DFT results

* orthorhombic ordered TaW0.5Mo0.5S4 (space group Pmm2), chlorine incorporated on the sulfur sublattice (next to 1 Mo and 2 Ta), dopant: Cl, 12.5%: r2SCAN+D3(BJ) lattice constant a 3.235 Å, lattice constant b 12.30 Å, lattice constant c 5.620 Å, mean distance from the doped site to its 3 nearest neighbours 2.509 Å, change in volume per atom -0.344 %
* CaSi, (100) film, ≈11-Å-thick layer: r2SCAN meta-GGA calculated band gap 0.00 eV
* monoclinic ordered Cs2HgTe0.5S1.5 (space group Pm): PET-MAD-S 1.6 (machine-learned potential) energy of formation -1.02 eV/atom
* (110)-oriented tetragonal Cr3MnGaAl surface (space group P4mm), 8.2 Å slab: DFT (PBEsol) (remark: doubtful) mean distance to the nearest neighbour 2.323 Å, distance between the film's outermost nuclei 6.879 Å, shortest distance between two atoms 2.183 Å
* Hf3SnS6Se2, sheet: MACE-MPA-0 (machine-learned potential) energy of formation -1.21 eV/atom
* orthorhombic ordered Hf0.25Zr0.75O2 (space group Immm): HSE06@PBE calculated widest gap near the Fermi level 5.576 eV, calculated gap between filled and empty levels 5.576 eV
* trigonal ordered GaTe0.5Se0.125S0.375 (space group P3m1): PET-OMat-S+D3(BJ) (machine-learned potential) bulk modulus 30 GPa
* (111)-oriented antifluorite Li2Se surface, 6.9 Å slab: DFT (PBEsol) mean distance to the nearest neighbour 2.548 Å, distance between the film's outermost nuclei 4.841 Å, shortest distance between two atoms 2.528 Å
* orthorhombic ordered WS0.5Se1.5 (space group Pmn21), neutral sulfur on the tungsten site (next to 6 Se), 24-atom host supercell: r2SCAN+D3(BJ) mean outward shift of the defect site's first shell of neighbours 0.039 Å, largest shift of a host atom 0.172 Å
* (110)-oriented antifluorite Mg2Si surface, 8.9 Å slab: SCAN (remark: doubtful: it includes the strain energy of another functional's geometry) surface energy 0.90 J/m2
* trigonal ordered Sn0.25Si0.25Ge0.5 (space group P3m1): r2SCAN meta-GGA calculated gap between filled and empty levels 0.000 eV
* theta-Al2O3 (space group C2/m), (100) surface, 5.8 Å film: r2SCAN meta-GGA ionization energy 7.35 eV
* alpha-cristobalite GeO2 (space group P41212): DFT (PBE) volume 15.5 Å³/atom; vs measured: GeO2 (P42/mnm): volume 9.26 Å³/atom (diffraction)
* BaCoMnGe2 (space group Fdd2), (010) surface, 5.3 Å film: r2SCAN meta-GGA net moment 0.87 μB/atom
* (11-20)-oriented hexagonal TiMoN2 surface (space group P-6m2), 5.7 Å slab: DFT (PBE) density of states within about 0.2 eV of the Fermi level 0.738 states/eV per atom
* monoclinic Ba2LaNbO6 (space group C2/m), neutral oxygen interstitial, 30-atom host supercell: HSE06@PBE calculated widest gap near the Fermi level 4.947 eV, calculated gap between filled and empty levels 4.947 eV
* (11-20)-oriented hexagonal ordered W0.5Mo0.5N surface (space group P-6m2), 4.3 Å slab: DFT (PBE) (remark: doubtful: it includes the strain energy of another functional's geometry) surface energy 2.02 J/m2
* PbSi2C3 (space group P63mc), neutral Si-on-Pb antisite, 36-atom cell, from the pure elements: PBEsol+D3(BJ) (remark: doubtful: it includes the strain energy of another functional's geometry) defect formation energy -4.86 eV
* (11-20)-oriented rhombohedral InBP2 surface (space group R3m), 5.5 Å slab: PET-OMat-S (machine-learned potential) surface energy 0.14 J/m2
* hexagonal Ni7Si4 (space group P-6m2), zinc incorporated on the nickel sublattice (next to 3 Si), on 1 of 21 sublattice sites: DFT (PBEsol) lattice constant a 3.839 Å, lattice constant c 9.690 Å, mean distance from the doped site to its 3 nearest neighbours 2.316 Å, change in volume per atom 0.824 %
* GaAlSb2 (space group P-4m2), Pb substituting for Ga, 1 in 8: BLYP calculated gap between filled and empty levels 0.000 eV
* monoclinic GaTaTe4 (space group P2/m), sheet, number of layers: 1: PBE+D3(BJ) density of states within about 0.2 eV of the Fermi level 0.386 states/eV per atom
* monoclinic ordered BiSbS0.5Te0.5Se2 (space group Pm), sheet, number of layers: 1: HSE06@PBE calculated band gap 1.13 eV
* orthorhombic WMo2Si6 (space group C222), tantalum incorporated on the tungsten sublattice, on 1 of 4 sublattice sites: r2SCAN meta-GGA lattice constant a 4.610 Å, lattice constant b 7.972 Å, lattice constant c 6.571 Å, mean distance from the doped site to its 10 nearest neighbours 2.632 Å, change in volume per atom 0.633 %